First-principles data

K2MgCdP2 (space group P-4m2), keeping the K2MgCdAs2 lattice by hybrid DFT (HSE06) → theoretical band gap 1.52 eV
Ga3Al2AsSb4 (space group Imm2), uniaxial strain ∥ [010]: +1.5% by GW (G0W0@HSE06) → theoretical band gap 1.03 eV
Heusler HfCo2Ga, uniaxial strain ∥ [111]: -3% by DFT (PBEsol) → net moment 0.24 μB/atom; vs expt.: unstrained HfCo2Ga (Fm-3m): saturation moment per atom = 0.15 μB
WPdPt (space group Cmcm), (100) biaxial strain, ε = +1.2% by DFT (PBEsol) → lowest optical phonon at the zone centre (negative if imaginary) 82.04 cm⁻¹
Cu2IrZn (space group P4/mmm) by DFT (PBEsol) → lowest optical phonon at the zone centre (negative if imaginary) 139.9 cm⁻¹
cubic Cs2NaAlF6 (space group Fm-3m), +1% biaxial strain in the (001) plane by DFT (LDA) → energy relative to the unstrained cell 0.628 meV/atom, mean in-plane stress, positive in tension 0.640 GPa
GaCoF6 (space group R-3) by hybrid DFT (HSE06) → largest spin moment on one atom 3.344 μB
Ti4N (space group Cmmm) by MACE-MPA-0 (machine-learned potential) → volume 14.5 Å³/atom
Sc3TiIn4 (space group I4/mmm) by DFT (PBEsol) → volume 20.8 Å³/atom
SrCa2MgO4 (space group Cmmm) by rigid-ion Morse (force field) → bulk modulus 113 GPa
BaCaSe2 (space group P4/mmm) by DFT (LDA) → energy of mixing from BaSe and CaSe in the Fm-3m structure 119.6 meV/atom
In4GaP4Sb (space group R3m) by SevenNet-l3i5 (machine-learned potential) → volume 27.1 Å³/atom
ordered Sn0.5Ge0.25Si0.25 (space group R3m) by PET-OMAD-S (machine-learned potential) (remark: without LO-TO splitting) → top optical phonon 358 cm-1
Bi2SnSe5 (space group P1) by r2SCAN+D3(BJ) → volume 33.4 Å³/atom
TaAlW6 (space group P4/mmm) by DFT (r2SCAN) → phonon-limited resistivity at 300 K 29.0 μΩ cm
CrCdInF6 (space group P312) by MS-PBEl → net moment 0.33 μB/atom
barium dioxide (BaO2) (space group Pa-3) by hybrid DFT (HSE06) → theoretical band gap 4.41 eV
Ba2Mg3CdSb4 (space group C222) by MACE-MPA-0 (machine-learned potential) → bulk modulus 28 GPa
BaCuSnSb (space group Cmcm) by DFT (LDA) (remark: doubtful: it includes the strain energy of another functional's geometry) → energy of formation -0.55 eV/atom
Cu3Al3SiSe8 (space group P-4) by DFT (PBEsol) → lowest optical phonon at the zone centre (negative if imaginary) 54.72 cm⁻¹, mean electronic relative permittivity 8.175, long-wavelength refractive index (mean over directions) 2.859
Ta2Pd3RhAl2 (space group I4mm) by DFT (r2SCAN) → density of states within about 0.4 eV of the Fermi level 0.499 states/eV per atom, highest zone-centre vibration of the computed cell 345.0 cm⁻¹, energy of mixing from TaRh2Al and TaPd2Al in the P4/mmm structure -5.806 meV/atom
CaMgAu2 (space group P4/mmm) by DFT (r2SCAN) → volume 20.5 Å³/atom
Cs2MgH4 (space group I4/mmm) by AM05 → mean electronic relative permittivity 3.727, long-wavelength refractive index (mean over directions) 1.930, birefringence (extraordinary less ordinary index) -0.074
Gd3ZrO (space group P-4m2) by LDA (VWN) → theoretical band gap 0.00 eV